DFT results

Compound & Space group & experiment & Functional & Computed band-gap energy [eV] \\
\hline
NiCo₂F₆ & P4₂/mnm, No. 136 & - & HSE06 & 5.1 \\
K₃Sr₂UO₆ & C2/m, No. 12 & - & HSE06 & 4.0 \\
CdZnSeS & P3m1 & Cd0.5Zn0.5S0.5Se0.5 (wurtzite, P63mc): band gap 2.45 eV (film, 300 K, optical transmission) & HSE06 & 1.7 \\
La₆ZnSe₅ & C2/m, No. 12 & - & HSE06 & 0.0 \\
Tl₃Cd₂NiF₉ & P3̄m1, No. 164 & - & HSE06 & 4.9 \\
LaIr2Al3 & P6/mmm & - & r2SCAN & 0.0 \\
Tl3CuZn2F9 & C2/m & - & HSE06 & 3.2 \\
LaAuTe₂ & Pbcm, No. 57 & - & HSE06 & 1.2 \\
CaEuBr₄ & P2/m, No. 10 & - & HSE06 & 3.3 \\
Ba₂NpI₈ & C2/m, No. 12 & - & r2SCAN+U & 1.2 \\
CsCrPuS₃ & Cmcm, No. 63 & - & HSE06 & 0.5 \\
K₂TlMnI₆ & P1, No. 1 & - & r2SCAN+U+rVV10 & 0.0 \\
Li₃PdIn₂O₆ & C2/m, No. 12 & - & HSE06 & 1.9 \\
MgNiPdAl & F4̄3m, No. 216 & - & r2SCAN & 0.0 \\
C₁₉H₁₃ClO & Pc, No. 7 & - & HSE06 & 2.8 \\
Ba₄Se₃S & Cmmm, No. 65 & - & HSE06 & 2.9 \\
ScCmGe₂O₇ & C2, No. 5 & - & HSE06 & 5.0 \\
CoMnRuO₆ & P4₂nm, No. 102 & - & HSE06 & 0.8 \\
Fr₅AuO₂Te & P4/mmm, No. 123 & - & HSE06 & 1.8 \\
ThI2Cl2 & C2/m & - & HSE06 & 3.7 \\
Co₂PtSi₂ & P4/mbm, No. 127 & - & HSE06 & 0.0 \\
LaAu3Al & P63/mmc & - & r2SCAN & 0.0 \\
AgHgNiF₆ & C2/c, No. 15 & - & HSE06 & 2.2 \\
BiIn₃S₆ & P2₁/m, No. 11 & - & HSE06 & 2.3 \\